In3Al3N5As [P3m1, trigonal]
functional: PET-OMAD-S (machine-learned potential)
V/N: 15 Å³ per atom

NiCu8 [I4/mmm, tetragonal]
functional: HSE03
V/N: 12 Å³ per atom

trihafnium tetranitride [C2/m, monoclinic], ε_biax = -1.5% in the (001) plane
functional: DFT (r2SCAN)
V/N: 13 Å³ per atom
experimental value: unstrained Hf3N4 (I-43d): volume = 10.75 Å³/atom (diffraction)

CaMgS2 [R-3m, rhombohedral]
functional: PET-OMat-S (machine-learned potential)
V/N: 20 Å³ per atom